* rhombohedral ordered SnS1.75Se0.25 (R3m): PET-OMat-S (machine-learned potential) bulk modulus 37 GPa
* BiInSb4Te9, 2D sheet, strained +1.6% along both in-plane axes: PBEsol (remark: doubtful) valence band maximum below the vacuum level 5.10 eV
* trigonal Ga2S2Se (P-3m1): RPBE DOS near E_F (about ±0.2 eV) 0.402 states/eV per atom
* Li2CdSi (P-6m2): r²SCAN crystal density 3.520 g/cm3, mean distance to the closest neighbouring atom 2.460 Å, a 4.202 Å, unit-cell edge length c 4.763 Å, average Si-site bond length (6 nearest neighbors) 2.667 Å
* monoclinic zinc metasilicate (C2/m): rigid-ion Morse (force field) average volume per atom 9.6 Å^3/atom [experiment: ZnSiO3 (C2/c): volume 11.05 Å³/atom (diffraction)]
* rhombohedral lanthanum yttriate (R-3c): r²SCAN theoretical energy gap 4.93 eV
* BiFe2AlO6 (R3), +1.2% shear strain between [1-100] and [0001]: MACE-MPA-0 (machine-learned potential) E_strain 0.284 meV/atom, shear component of the stress tensor 0.655 GPa
* rhombohedral KLaNBr (R3m): AM05 VRH shear modulus G 21.43 GPa, VRH Young's modulus 55.21 GPa, c11 82.91 GPa, c12 40.49 GPa, c13 19.92 GPa